Calculated properties

With DFT-r2SCAN, we obtain for bcc Fe a density of electronic states g(E) within roughly 0.2 eV on either side of the Fermi level of 0.751 states/eV per atom, a mean carrier speed at the Fermi energy of 4.438 10⁵ m/s, a spin polarization near the Fermi level of -67.41 %, a G_VRH of 66.35 GPa, an E_VRH of 177.4 GPa and a C11 of 230.0 GPa. As measured, it has a shear modulus of 82 GPa (α, 293 K), a Young's modulus of 211.4 GPa (bcc) and a C11 of 230 GPa (single crystal, 300 K).
With DFT-PBE, we obtain for Ag2ZnSiSe4 (space group I-4, #82) (-1% [100] uniaxial strain) an average electron effective mass of 0.10 m_e.
With DFT-PBE, we obtain for ordered Ge0.5Sn0.5TiC (space group P3m1, #156) a calculated E_gap of 0.0 eV.
With DFT-PBE, we obtain for Pb6S5Se (space group C2/m, #12) (remark: doubtful) a hole effective mass (harmonic mean over directions) of 0.136 m_e.
With DFT-PBEsol, we obtain for R-Nb2O5 (space group C2/m) a volume of 14 A^3/atom. Experimentally, it has a volume of 14.64 Å³/atom (diffraction).
Calculations on Zn2HfSiO6 (space group R3, #146) with PBE+U (remark: doubtful) yield a hole effective mass (harmonic mean over directions) of 1.394 m_e.
Calculations on a two-dimensional crystal of ordered Sn0.5Ge0.5Bi2Te4 with WC yield a calculated E_gap of 0.6 eV.
With PET-OMAD-S (machine-learned potential), we obtain for Ti2GaB (space group P63/mmc, #194) a lowest Γ-point phonon frequency excluding acoustic modes (imaginary reported as negative) of 85.92 cm^-1.
With DFT-PBEsol, we obtain for Mo3ReTe8 (space group Pmm2, #25) a density of electronic states g(E) within roughly 0.4 eV on either side of the Fermi level of 0.237 states/eV per atom.
Calculations on TiWAl6 (space group Cmmm, #65) with DFT-PBEsol yield a volume of 15 A^3/atom.
With LAK, we obtain for ordered SnZr0.5Hf0.5O3 (space group Pmm2, #25) (at the lattice parameters of Ge2ZrHfO6) an average electron effective mass of 0.33 m_e.
With SCAN, we obtain for ordered Hf0.5Zr0.5N (space group P-6m2, #187) (remark: doubtful: it includes the strain energy of another functional's geometry) a ΔEf of -1.9 eV atom⁻¹.
Calculations on In3ScO6 (space group R3) (-1.5% biaxial strain in the (0001) plane) with DFT-PBE yield a volume of 13 A^3/atom.
Calculations on ordered Na0.5Li0.5VSe2 (space group P2/m, #10) (-0.75% [001] uniaxial strain) with MACE-MPA-0 (machine-learned potential) yield a volume of 20 A^3/atom.
Calculations on ordered Al0.75In0.25 (space group Pm-3m, #221) ((111) biaxial strain, ε = +1.5%) with DFT-r2SCAN yield a density of electronic states g(E) within roughly 0.2 eV on either side of the Fermi level of 0.398 states/eV per atom and a mean biaxial stress (tension positive) of 1.324 GPa.
Calculations on MnFeCo2 (space group P2/m, #10) with DFT-PBE yield a cell parameter a of 2.476 Å, a b-axis length of 4.014 Å, a unit-cell parameter c of 4.708 Å, a ρ_calc of 8.224 g/cc, a mean NN distance of 2.451 Å and a β angle of the conventional unit cell of 99.40 degrees.
With DFT-PBEsol, we obtain for CoPt6Si (space group P4/mmm, #123) a density of electronic states g(E) within roughly 0.4 eV on either side of the Fermi level of 1.028 states/eV per atom and a maximum local spin moment of 2.101 μ_B.
With SevenNet-l3i5 (machine-learned potential), we obtain for ZrSi3O8 (space group P3m1, #156) a volume of 20 A^3/atom.
With MACE-MPA-0 (machine-learned potential), we obtain for SrSnS3 (space group Pnma, #62) (+1.5% [100] uniaxial strain) a volume of 24 A^3/atom.
Calculations on Ba2ScBiO6 (space group P4/mmm, #123) with DFT-PBE yield a ρ_calc of 6.701 g/cc, a mean NN distance of 2.271 Å, a cell parameter a of 4.265 Å, a unit-cell parameter c of 8.509 Å and an average distance from the Bi site to its 6 nearest neighbors of 2.120 Å.
Calculations on ScPO4 (space group I-4, #82) with DFT-PBE yield a bulk modulus K of 47 GPa.
With DFT-PBE, we obtain for wurtzite CdS (space group P63mc) a bulk modulus K of 54 GPa. When it is measured, the bulk modulus is 64.3 GPa.
With DFT (LDA), we obtain for BiTaO4 (space group I41/amd, #141) (remark: doubtful: it includes the strain energy of another functional's geometry) a ΔEf of -2.4 eV atom⁻¹.
Calculations on CrMoN2 (space group P-3m1, #164) with PET-OMat-S (machine-learned potential) yield a volume of 9 A^3/atom.
With DFT (LDA), we obtain for ordered Ga0.5Al0.5N (space group R3m, #160) (ordered, space group R3m, 50% unlike pairs) a calculated E_gap of 2.9 eV.
With HSEsol, we obtain for Mg4SSe3 (space group R3m) a calculated E_gap of 3.5 eV.
Calculations on ordered MoSe0.75Te1.25 (space group Pm, #6) with rev-vdW-DF2 yield a calculated E_gap of 0.0 eV.
With PET-MAD-S 1.6+D3(BJ) (machine-learned potential), we obtain for Al3PAs2 (space group Cm) a ΔEf of -0.6 eV atom⁻¹.
Calculations on ordered W0.5Mo0.5Se0.25S1.75 (space group Cm, #8) ((100) biaxial strain, ε = +2%) with PET-OMat-S+D3(BJ) (machine-learned potential) yield an elastic strain energy of 11.15 meV atom⁻¹ and a mean biaxial stress (tension positive) of 4.919 GPa.
With SevenNet-l3i5 (machine-learned potential), we obtain for Fe5Co2Pt2Ni (space group P4/mmm, #123) (remark: doubtful: it relaxed to a cell whose proportions differ from the given one's by over 8%) a G_VRH of 50.52 GPa, an E_VRH of 130.4 GPa, a C11 of 174.4 GPa, a C12 of 14.28 GPa, a C13 of 102.2 GPa and a C33 of 242.6 GPa.
With MACE-MPA-0 (machine-learned potential), we obtain for TiRuO4 (space group Pmn21, #31) (-0.75% [001] uniaxial strain) a volume of 11 A^3/atom.
Calculations on orthorhombic BaTiO3 with DFT-PBE yield a ΔEf of -3.1 eV atom⁻¹. When BaTiO3 (α) is measured, the formation enthalpy is -1651.8 kJ/mol (298 K).